First-principles data

* ThPdSn in F-43m: PBEsol (remark: doubtful) hole effective mass m$_h$* harmonically averaged over directions 0.287 m_e
* ordered GaSe$_{0.75}$S$_{0.25}$, 2D sheet, -0.5% biaxial strain in its plane: PBEsol electron affinity 3.74 eV
* GaScNAs in P3m1: PBE effective mass of electrons 0.72 m_e
* B20 NiSi in P2$_1$3, #198, +1.6% biaxial strain in the (001) plane, other dimensions held: PET-MAD-S 1.6 (machine-learned potential) E(ε) − E(0) 5.632 meV atom⁻¹, mean in-plane stress σ$_∥$ (positive = tensile) 4.869 GPa
* Y3NTe3 in P-62m: PBEsol theoretical electronic band gap 0.00 eV
* CaBe2Ge2-type SrPt$_2$As$_2$, -1.5% biaxial strain in the (001) plane: PBEsol density of states N(E) averaged over approximately E$_F$ ± 0.2 eV 0.517 states/eV per atom, E(ε) − E(0) 3.145 meV atom⁻¹, mean in-plane stress σ$_∥$ (positive = tensile) -1.658 GPa
* ZnSiO$_3$ in Pnma, #62: HSE03 theoretical direct gap E$_g$,dir 5.487 eV
* Ba2PbO4 in I4/mmm, on the lattice of Ba2SnO4: PBE bulk modulus B$_0$ 121 GPa
* HfTiC2 in R-3m, -1.5% biaxial strain in the (0001) plane: r²SCAN out-of-plane strain normal to (0001) 0.773 %
* EuGeS3 in P-1: PBE+U magnetization M 1.40 Bohr magnetons per atom
* Sc3InN4 in C2/m: revPBE hole effective mass m$_h$* harmonically averaged over directions 0.584 m_e
* HfNbC$_2$ in P4/mmm, #123, +3% biaxial strain in the (001) plane: PBE mean atomic volume 12.3 A^3/atom
* Hf$_3$Si$_3$N$_8$ in P$\bar{6}$, #174: PBE mass density 6.343 g/cm^3, average nearest-neighbor distance ⟨d$_{NN}$⟩ 1.837 Å, lattice parameter along the a axis 8.360 Å, lattice parameter c 3.165 Å, average of the 4 shortest interatomic distances from the Hf site 2.028 Å
* IrPtCu$_9$Al in Imm2, #44, -1.5% biaxial strain in the (001) plane: PW91 density of states N(E) averaged over approximately E$_F$ ± 0.4 eV 0.376 states/eV per atom
* Ba$_3$Ru$_2$O$_7$ in I4/mmm, #139: LDA density of states N(E) averaged over approximately E$_F$ ± 0.4 eV 0.672 states/eV per atom, spin polarization around the Fermi energy -0.35 %
* LiPN2 in I-42d, -1.5% biaxial strain in the (001) plane: optB88-vdW mean atomic volume 9.3 A^3/atom [experimental value: unstrained LiPN2 (I-42d): volume 9.31 Å³/atom (diffraction)]
* HfSi in Cmcm, #63: r²SCAN density of states N(E) averaged over approximately E$_F$ ± 0.4 eV 0.304 states/eV per atom
* Ga$_2$S$_2$Se in P$\bar{3}$m1, #164, at 1 GPa: rVV10 density of states N(E) averaged over approximately E$_F$ ± 0.2 eV 0.544 states/eV per atom
* GaBN$_2$ in P3m1, #156: PBEsol bulk modulus B$_0$ 245 GPa
* CoHgAsBr in P3m1: SevenNet-l3i5 (machine-learned potential) bulk modulus B$_0$ 27 GPa
* Lu$_2$Fe$_{21}$B$_6$ in Fm$\bar{3}$m, #225: PBE lattice parameter along the a axis 10.80 Å
* CsCl-type NiAl, -1.5% biaxial strain in the (001) plane: revPBE (remark: doubtful) E(ε) − E(0) 1.909 meV atom⁻¹
* ScCu$_3$In$_2$O$_6$ in C2/m, #12, +2.4% biaxial strain in the (001) plane: PBEsol longest center-to-vertex distance in the Cu coordination polyhedron 1.821 Å, out-of-plane strain normal to (001) -1.526 %
* rhombohedral CsGeBr$_3$ in R3m, #160: GW (G0W0 from PBE) theoretical electronic band gap 1.05 eV
* Fe$_3$Pt$_3$PdNi$_5$ in Pm, #6, +1.5% uniaxial strain along [100], other dimensions held: r²SCAN density of states N(E) averaged over approximately E$_F$ ± 0.4 eV 0.651 states/eV per atom, spin polarization around the Fermi energy -54.24 %, largest local spin magnetic moment μ$_{spin}$ 3.392 μ_B
* AgCoPdSn in Pm, #6: PET-OMat-S (machine-learned potential) lowest zone-centre optic mode frequency (negative when imaginary) 70.47 1/cm
* NiAu in C2/m, #12, -2% biaxial strain in the (100) plane: PBEsol (remark: doubtful) E(ε) − E(0) 10.90 meV atom⁻¹
* NbMoSe$_4$, 2D sheet, +2.25% biaxial strain in its plane: LDA density of states N(E) averaged over approximately E$_F$ ± 0.2 eV 0.585 states/eV per atom
* ZrNbC2 in P4/mmm: LDA+SOC theoretical electronic band gap 0.00 eV
* InSe, 2D sheet, -2% biaxial strain in its plane: PBE electron affinity 4.32 eV
* MnFe$_2$Ni$_9$ in P4/mmm, #123, +1% biaxial strain in the (001) plane: WC theoretical electronic band gap 0.00 eV
* MgZnTe2 in P-4m2: PET-OMAD-S (machine-learned potential) mean atomic volume 30.6 A^3/atom